{"compound": "Sc₂FeRuIn₂", "space_group": "Amm2, orthorhombic", "method": "r²SCAN+rVV10", "remark": "doubtful: the gap is so narrow that the bands may be inverted", "hole effective mass (harmonic mean over directions) [mₑ]": 0.350}
{"compound": "NaAgBr2", "space_group": "R-3m", "method": "HSE12s", "calculated energy band gap [eV]": 3.7}
{"compound": "W3MoS2Se6", "space_group": "P3m1", "system": "+1.5% biaxial strain in the (0001) plane, other dimensions held", "method": "rVV10", "remark": "without LO-TO splitting", "top zone-centre optical mode [cm⁻¹]": 390}
{"compound": "Ba₂Rh₂Si₅Ge", "space_group": "Amm2, orthorhombic", "method": "DFT (PBEsol)", "average volume per atom [Å^3/atom]": 19}
{"compound": "Hf₂ZrIn", "space_group": "P4/mmm, tetragonal", "method": "AM05", "remark": "without LO-TO splitting", "top zone-centre optical mode [cm⁻¹]": 179}
{"compound": "CaYSe₂", "space_group": "P4/mmm, tetragonal", "method": "PET-OMAD-S (machine-learned potential)", "C44 [GPa]": 23.11, "Poisson's ratio (Hill)": 0.286, "longitudinal sound speed in the polycrystalline material [km s⁻¹]": 4.842, "transverse acoustic velocity vT in polycrystalline form [km s⁻¹]": 2.652, "ΘD (elastic) [K]": 306.4}
{"compound": "ordered Mg₀.₅Hg₀.₅Te", "space_group": "Pmn2₁, orthorhombic", "method": "r²SCAN+SOC", "ΔEf [eV per atom]": -0.6}
{"compound": "CdCN2", "space_group": "I-42d", "system": "+0.75% biaxial strain in the (100) plane", "experiment": "unstrained CdCN2 (R-3m): volume 13.10 Å³/atom (diffraction)", "method": "hybrid DFT (HSE06)", "average volume per atom [Å^3/atom]": 17}
{"compound": "In₃GaAl₂N₆", "space_group": "P3m1, trigonal", "method": "PET-MAD-S 1.6+D3(BJ) (machine-learned potential)", "lowest optical phonon frequency at Γ (imaginary shown as negative) [cm⁻¹]": 55.39, "mean phonon thermal conductivity κph at a temperature of 300 K [W m⁻¹ K⁻¹]": 56.57, "in-plane (⊥ c) lattice thermal conductivity at 300 K [W m⁻¹ K⁻¹]": 68.52, "κph ∥ c at 300 K [W m⁻¹ K⁻¹]": 32.67, "mean κ_lat of the monoisotopic crystal at T = 300 K [W m⁻¹ K⁻¹]": 57.38}
{"compound": "Mg₂Hg₂Se₃Te", "space_group": "P3m1, trigonal", "system": "(0001) plane strained biaxially by +2%, remaining dimensions unchanged", "method": "DFT-LDA", "strain energy [meV atom⁻¹]": 7.495, "mean in-plane stress σ∥ (positive = tensile) [GPa]": 2.009}
{"compound": "In3GaTeSe2S", "space_group": "Pm", "method": "DFT (r2SCAN)", "remark": "doubtful", "CBM effective mass [mₑ]": 0.30}
{"compound": "Nb₂Pd", "space_group": "I4/mcm, tetragonal", "method": "WC", "average volume per atom [Å^3/atom]": 17}